DFT results

PBEsol gives the Ge1 Mn1 Rh1 Ti1(110) surface [F-43m, cubic] (t_film = 12.6 Å) a mean nearest-neighbour (NN) spacing of 2.518 angstrom, a z_max − z_min of the slab's atomic positions of 10.73 angstrom and a min. internuclear distance of 2.471 angstrom.
N12-SX gives the Au1 Pd2 Y2(100) surface [P4/mbm, tetragonal] (t_film = 7.4 Å) an E_vac − E_F of 3.0 eV.
HSE06 gives Fr2WOCl5 [I4mm] (remark: doubtful: it includes the strain energy of another functional's geometry) an E_f of -1.6 eV per atom.
r2SCAN gives BaSrTi2O6 [P4mm] a V/N of 12 Å³/atom.
HSE06 gives Al3 As5 Ga2 [Cm, monoclinic] a calculated width of the largest electronic gap close to E_F of 2.071 eV and a calculated HOMO-LUMO gap of 2.071 eV.
PBEsol predicts that As1 S2 Y3 [P-3m1, trigonal] has a minimum optical phonon frequency ω_min at the Γ point (imaginary modes negative) of 110.2 1/cm.
HISS gives Hf2 N6 Ti3 Zr1 [P3m1, trigonal] an electronic DOS in a window of about ±0.4 eV centered on the Fermi energy of 0.220 states/eV per atom.
PBEsol gives the antifluorite rubidium(I) oxide(110) surface (t_film = 4.7 Å) an ionization potential of 2.1 eV.
PBEsol+DMFT gives neutral interstitial Cu in Cu4 Mn1 Se4 [I-42m, tetragonal] (36-site supercell) a maximum dynamically screened moment of a d shell in the paramagnetic state of 3.838 μ_B and a largest instantaneous d-shell magnetic moment of 3.959 μ_B.
EAM (force field) predicts that ZrNi2 [I4/mmm] (remark: doubtful: it relaxed to a cell whose proportions differ from the given one's by over 8%) has a V/N of 14 Å³/atom. As measured, ZrNi2 (Fd-3m) has a volume of 13.84 Å³/atom (diffraction).
PBEsol predicts that the Co1 Cu1 Ge2 Hf2(11-20) surface [P3m1, trigonal] (t_film = 6.1 Å) has an E_vac − E_F of 4.4 eV.
PBEsol predicts that Fe1 P2 Ru1 [Pmc21, orthorhombic] has an electronic DOS in a window of about ±0.4 eV centered on the Fermi energy of 0.484 states/eV per atom, a spin polarization P close to the Fermi level of -10.60 % and a maximum local spin moment of 0.165 μ_B.